## Zn$_{2}$BeMnO$_{4}$ [I$\bar{4}$2m]
DFT (r2SCAN) results
calculated band gap: 0.69 eV

## ordered Cd$_{0.25}$Zn$_{0.75}$S [Amm2]
DD-r²SCANH results
calculated band gap: 3.39 eV
lab value: Cd0.25Zn0.75S (alloy, P63mc): band gap 3.2 eV (film, optical absorption)

## beta-TiAl$_{2}$O$_{5}$ [Cmcm]
DFT-PBEsol results
calculated band gap: 3.02 eV

## ZnSnSb2 [I-42d]
mBJ results
calculated band gap: 0.43 eV
lab value: band gap 0.4 eV

## GaInAg$_{2}$Se$_{4}$ [I$\bar{4}$]
TASK results
calculated band gap: 1.29 eV
lab value: AgGa0.5In0.5Se2 (alloy, I-42d): band gap 1.4 eV (optical transmission edge)

## In$_{2}$Cd$_{5}$S$_{8}$ [I$\bar{4}$m2]
PBEsol+D3 results
calculated band gap: 1.17 eV

## In$_{3}$Cu$_{3}$Pd$_{2}$ [P$\bar{6}$2m]
DFT (r2SCAN) results
calculated band gap: 0.00 eV

## Zn$_{4}$MgSeTe$_{4}$ [Imm2], lattice fixed to that of CdZn$_{4}$SeTe$_{4}$
DFT (r2SCAN) results
calculated band gap: 1.84 eV

## VOBr [Pmmn]
HSE06+D3(BJ) results
calculated band gap: 2.41 eV

## PbGaIO$_{6}$ [P312]
DD-r²SCANH results
calculated band gap: 4.04 eV

## AgK$_{2}$CsO$_{2}$ [I4/mmm]
v2-sregTM results
calculated band gap: 1.56 eV

## CrRh4CuGa2 [P4/mmm], at 2.5 GPa
hybrid DFT (HSE06) results
calculated band gap: 0.00 eV

## ordered ZnSe$_{0.25}$Te$_{0.75}$ [Amm2]
TASK results
calculated band gap: 2.01 eV

## In$_{2}$BPSb$_{2}$ [I$\bar{4}$m2]
DFT-PBEsol results
calculated band gap: 0.00 eV

## CdB$_{2}$SiO$_{6}$ [R$\bar{3}$], lattice fixed to that of CdB$_{2}$GeO$_{6}$
hybrid DFT (HSE06) results
calculated band gap: 5.44 eV

## ScAlN2 [Amm2]
PBE0 results
calculated band gap: 2.37 eV

## BaHOCl [P6$_{3}$mc]
HISS+SOC results
calculated band gap: 6.94 eV

## AlZnY$_{2}$ [Amm2]
hybrid DFT (HSE06) results
calculated band gap: 0.00 eV

## PbHg4Te5 [Imm2]
hybrid DFT (HSE06) results
calculated band gap: 1.01 eV

## Cs2IF [P4/mmm]
evGW0@PBEsol results
calculated band gap: 6.81 eV

## Nb$_{3}$N [P$\bar{6}$m2]
rVV10 results
calculated band gap: 0.00 eV

## ScPtPd2 [P4/mmm], at 15 GPa
HISS results
calculated band gap: 0.00 eV

## ordered MgAs$_{0.5}$P$_{3.5}$ [P1]
TPSS results
calculated band gap: 0.48 eV

## 1T-VS$_{2}$
hybrid DFT (HSE06) results
remark: doubtful
calculated band gap: 0.38 eV